Computed values

Zn2AsBr (R3m) | optB88-vdW | bulk modulus B0: 37 GPa
Cs4PbCl6 (R-3c), -2.4% biaxial strain in (11-20), no Poisson relaxation | HSEsol | theoretical band gap Eg: 5.12 eV; vs observed: unstrained Cs4PbCl6 (R-3c): optical gap = 4.37 eV (optical absorption)